{"formula": "KSCN", "sg": "Ima2", "xc": "DFT (PBEsol)", "calculated Eg [eV]": 4.08}
{"formula": "CsMgCl3 (cesium magnesium trichloride)", "sg": "P63/mmc", "xc": "r2SCAN+rVV10", "calculated Eg [eV]": 6.15, "experimental value": "band gap 8.5 eV"}
{"formula": "In2GaAlO6", "sg": "P-6m2", "xc": "DD-r2SCANH with spin-orbit coupling", "calculated Eg [eV]": 4.76}
{"formula": "Tl2HgGeSe4", "sg": "I-42m", "case": "start: r²SCAN", "xc": "GW (G0W0@r2SCAN)", "calculated Eg [eV]": 1.54, "experimental value": "band gap 1.28 eV (tetragonal I-42m, 300 K, optical absorption)"}
{"formula": "intermetallic LiAl5", "sg": "Cmmm", "xc": "DFT (r2SCAN)", "calculated Eg [eV]": 0.00}
{"formula": "TlGeBr3", "sg": "R-3", "xc": "hybrid DFT (HSE06)", "calculated Eg [eV]": 4.03}
{"formula": "Tm3ScTe6 (thulium scandium telluride)", "sg": "C2/m", "xc": "PBE0", "remark": "4f levels left out", "calculated Eg [eV]": 1.45}
{"formula": "Mg4P2Te", "sg": "R-3m", "xc": "hybrid DFT (HSE06)", "calculated Eg [eV]": 1.14}
{"formula": "RbNbO3", "sg": "P4mm", "xc": "hybrid DFT (HSE06)", "calculated Eg [eV]": 2.87}
{"formula": "CsHgScSe3 (cesium mercury scandium selenide)", "sg": "Cmcm", "xc": "hybrid DFT (HSE06)", "calculated Eg [eV]": 2.28}
{"formula": "LaIn3O6 (lanthanum indium oxide)", "sg": "R-3", "xc": "DFT (r2SCAN)", "calculated Eg [eV]": 3.03}
{"formula": "ordered W0.5Mo0.5Te2", "sg": "P-6m2", "xc": "HSE06+D3", "calculated Eg [eV]": 1.20}
{"formula": "Ba2ScHO3", "sg": "P4/nmm", "xc": "DD-r2SCANH with spin-orbit coupling", "calculated Eg [eV]": 5.86}
{"formula": "Ac2SnCl2 (actinium tin chloride)", "sg": "P-3m1", "xc": "hybrid DFT (HSE06)", "calculated Eg [eV]": 0.90}
{"formula": "TaNCl2", "sg": "Imm2", "xc": "hybrid DFT (HSE06)", "calculated Eg [eV]": 1.10}
{"formula": "InGeTe3", "sg": "R-3", "xc": "HSE06+D3", "calculated Eg [eV]": 0.94}
{"formula": "CuZn2AlS4", "sg": "Pmn21", "xc": "hybrid DFT (HSE06)", "calculated Eg [eV]": 3.22}
{"formula": "CaLaO2I", "sg": "Cmcm", "xc": "hybrid DFT (HSE06)", "calculated Eg [eV]": 4.61}
{"formula": "intermetallic Sr2Hg", "sg": "P4/mmm", "xc": "DFT (r2SCAN)", "calculated Eg [eV]": 0.00}
{"formula": "TeO2", "sg": "P3221", "xc": "hybrid DFT (HSE06)", "calculated Eg [eV]": 3.73, "experimental value": "TeO2 (amorphous): optical gap 3.79 eV (bulk glass)"}
{"formula": "intermetallic Nb2IrPtSn2", "sg": "R3m", "xc": "DFT (LDA)", "calculated Eg [eV]": 0.00}
{"formula": "MgNb2O4 (magnesium niobium oxide)", "sg": "Pm", "xc": "hybrid DFT (HSE06)", "calculated Eg [eV]": 2.14}
{"formula": "CaBrCl (calcium bromide chloride)", "sg": "Pmn21", "xc": "G0W0 with spin-orbit coupling", "calculated Eg [eV]": 6.81}
{"formula": "KLuInF7 (potassium lutetium indium fluoride)", "sg": "Amm2", "xc": "hybrid DFT (HSE06)", "calculated Eg [eV]": 7.12}
{"formula": "Rb2ZrSe3 (rubidium zirconium selenide)", "sg": "Cmcm", "xc": "hybrid DFT (HSE06)", "calculated Eg [eV]": 2.06}
{"formula": "LiAuC2 (lithium gold carbide)", "sg": "P-6m2", "xc": "DFT (r2SCAN)", "calculated Eg [eV]": 1.53}
{"formula": "Ca2Te3O8", "sg": "C2/c", "xc": "hybrid DFT (HSE06)", "calculated Eg [eV]": 5.01}
{"formula": "MgPd2Si (magnesium palladium silicide)", "sg": "Fm-3m", "xc": "DFT (r2SCAN)", "calculated Eg [eV]": 0.00}
{"formula": "Zr2PTe2", "sg": "P-3m1", "xc": "r2SCAN+rVV10", "calculated Eg [eV]": 0.00}
{"formula": "CsGaTe2 (cesium gallium telluride)", "sg": "I-4m2", "xc": "hybrid DFT (HSE06)", "calculated Eg [eV]": 1.23}
{"formula": "NaBO2", "sg": "Cmc21", "xc": "DFT (r2SCAN)", "calculated Eg [eV]": 4.99}
{"formula": "Zr4NCl6", "sg": "P-3m1", "xc": "r2SCAN+rVV10", "calculated Eg [eV]": 0.00}